First-principles data

1. CeNa2Cl6 (space group R-3): HSE theoretical lowest direct bandgap 3.30 eV
2. half-Heusler CdLiSb: r²SCAN+rVV10 ΔHf -0.4 eV per atom
3. elpasolite Cs2NaScF6 (space group Fm-3m): HSE theoretical lowest direct bandgap 9.43 eV, ρ 4.21 g/cc, formation energy with respect to competing phases -28 meV/atom
4. Be2NiHf (space group Cmcm): r²SCAN ΔHf -0.3 eV per atom
5. RbAgS (space group P-6m2): HSE theoretical lowest direct bandgap 1.41 eV
6. Mo2VAlO6 (space group R-3): r²SCAN+U (remark: the magnetic order is undecided) maximum local magnetic moment 1.66 μ_B, μ_0M_s 0.22 T, lowest energy among non-FM spin configurations, referenced to FM -266 meV per magnetic atom
7. rhombohedral BiI3 (space group R-3): r²SCAN+D4 magnetic moment 0.0 μ_B/atom
8. PtMnF6 (space group R-3): r²SCAN magnetization μ_0M (r2SCAN) 0.00 T
9. marinite Li2FeS2O8: r²SCAN V/N 12 Å³ per atom
10. Fe3Ta (space group P63/mmc): r²SCAN ΔHf 0.2 eV per atom
11. SrMgBi2 (space group I4/mmm): HSE theoretical bandgap 0.0 eV
12. SnCs (space group C2/c): r²SCAN V/N 49 Å³ per atom; vs measured: SnCs (I41/acd): volume 45.51 Å³/atom (295 K, diffraction)